Computed values

| crystal | space group | system | experiment | functional | remark | result |
|---|---|---|---|---|---|---|
| Ga$_{2}$RhRu | P4/mmm | - | - | HSE06 | - | compression modulus 226 GPa |
| HgZn4Te5 | R3m | -1.5% uniaxial strain along [1-100] | - | HSE06 | - | mean strain normal to the load axis 0.431 % |
| AlMnF$_{5}$ | Immm | +2.4% biaxial strain in the (100) plane | - | HSE06 | doubtful: two programs disagree under PBEsol | maximum distance from F to its first-shell neighbors 2.082 Å |
| GaZr$_{3}$Hf$_{2}$ | P4/mmm | - | - | HSE06 | - | near-Fermi-level density of states (DOS, window half-width ≈ 0.2 eV) 0.908 states/eV per atom |
| AlBP2 | R3m | +2% uniaxial strain along [0001] | - | r2SCAN | - | lowest ω$_{opt}$(Γ) (< 0 if imaginary) 150.5 1/cm; average κ$_{L}$ at 300 K 60.88 W/m-K; phonon thermal conductivity κ$_{ph}$ in the plane normal to c at 300 K 60.18 W/m-K; c-axis lattice thermal conductivity at 300 K 62.27 W/m-K; average lattice thermal conductivity of the isotopically pure crystal at 300 K 61.85 W/m-K |
| Cu2ZnSiSeSTe2 | Cm | - | - | MACE-MPA-0 (machine-learned potential) | - | formation energy -0.31 eV/atom |
| CaAs2 | P21/m | - | - | SevenNet-0 (machine-learned potential) | doubtful: it relaxed to a cell whose proportions differ from the given one's by over 8% | Voigt–Reuss–Hill shear modulus 19.02 GPa; Hill-averaged Young's modulus 49.52 GPa; isotropic Poisson ratio (VRH) 0.302; aggregate compressional wave velocity V$_{P}$ 3.880 km s⁻¹; transverse sound velocity v$_{t}$ of the polycrystalline aggregate 2.067 km s⁻¹; θ$_{D}$^el 239.7 K |
| half-Heusler CoTiSb | - | - | a = 5.883 Å (C1b half-Heusler, X-ray powder diffraction) | r2SCAN | - | a-axis length 5.853 Å; theoretical density 7.572 g/cc; mean NN distance 2.534 Å; shortest Co nearest-neighbour distance 2.534 Å; maximum distance from Co to its first-shell neighbors 2.534 Å |